Computed values

Crystal & Symmetry & Case & Theory & Remark & Result & observed \\
\hline
tetragonal Ti₂VGe₂ & P4/mbm, No. 127 & (1 0 1) surface plane, 7.7-Å-thick slab & rev-vdW-DF2 & - & work function 3.97 eV & - \\
hexagonal Mg₃Pt₃Al₂ & P6₃/mcm, No. 193 & neutral Al vacancy (V_Al), 32-atom cell, μi = μi(pure element) & DFT-r2SCAN & doubtful & defect formation energy 2.37 eV & - \\
Zr3NbSi4C8 & Pm & neutral Si vacancy (site 4 of 4), 32-atom cell & DFT-r2SCAN & doubtful: the average over energy may be far from the value at the Fermi level itself, and can even change the other way & density of states within about 0.4 eV of the Fermi level 0.181 states/eV per atom & - \\
orthorhombic ZrMoSi & Pnma, No. 62 & (0 0 1) surface plane, 12.3-Å-thick slab & DFT-HSE06 & - & work function 4.15 eV & - \\
tetragonal Sc₂AgGa₂ & P4/mbm, No. 127 & - & MACE-MPA-0 (machine-learned potential) & - & elastic constant C44 62.00 GPa; Poisson's ratio (Hill average) 0.246; longitudinal speed of sound in a polycrystal 4.916 km/s; transverse speed of sound in a polycrystal 2.855 km/s; elastic Debye temperature 350.9 K & - \\
La3InGa & Fmmm & - & OFR2 & doubtful: it includes the strain energy of another functional's geometry & energy of formation -0.52 eV/atom & - \\
cubic CaAgCu₄ & F4̄3m, No. 216 & neutral Cu vacancy (V_Cu), 24-atom cell, μi = μi(pure element) & DFT-r2SCAN & - & defect formation energy 0.81 eV & - \\
hexagonal Sr₂RuGa₃ & P6₃/mmc, No. 194 & (101̄0) surface plane, 9.9-Å-thick slab & DFT-HSE06 & doubtful: it includes the strain energy of another functional's geometry & surface energy 0.69 J/m2 & - \\
triclinic BiIn₂Sb₃Te₉ & P1, No. 1 & neutral antisite Sb on the In sublattice (Sb_In) (site 1 of 2), 30-atom cell, μi = μi(pure element) & HSE06+D3(BJ) & doubtful: it includes the strain energy of another functional's geometry & defect formation energy 0.47 eV & - \\
tetragonal CaZn₁₁ & I4₁/amd, No. 141 & Ag-on-Zn substitution (Ag_Zn) (site 1 of 3), substituted fraction x = 1/22 & r2SCAN-L & - & density of states within about 0.4 eV of the Fermi level 0.208 states/eV per atom & - \\
TiMo2NbS8 & Imm2 & neutral O interstitial, 24-atom cell, from the pure elements & DFT-r2SCAN & doubtful: it includes the strain energy of another functional's geometry & defect formation energy -0.47 eV & - \\
Ta₂W & - & thin (001)-oriented layer, thickness ~10 Å, V replacing the outermost Ta atoms & DFT-HSE06 & doubtful & work function 3.44 eV & - \\
A15 V₃Ir & - & Sn-on-Ir substitution (Sn_Ir), substituted fraction x = 1/8 & optB88-vdW & - & density of states within about 0.4 eV of the Fermi level 0.918 states/eV per atom & - \\
monoclinic NiPSe₃ & C2/m, No. 12 & 2D form, layer number N = 1 & PET-OMat-S (machine-learned potential) & not the ground state; doubtful: it includes the strain energy of another functional's geometry & energy of formation -0.14 eV/atom & - \\
chalcopyrite AgAlS₂ & - & Sn-on-Ag substitution (Sn_Ag), substituted fraction x = 1/8 & DD-r2SCANH & doubtful & calculated widest gap near the Fermi level 1.308 eV; net spin moment of the cell 0.500 μB; largest spin moment on one atom 0.147 μB & undoped AgAlS2 (I-42d): band gap = 3.13 eV (single crystal, room-temperature gap) \\
orthorhombic RuWO₅ & Amm2, No. 38 & with -0.75% equibiaxial strain parallel to (100) in the ordered crystal's frame & HSEsol & - & density of states within about 0.4 eV of the Fermi level 0.142 states/eV per atom & - \\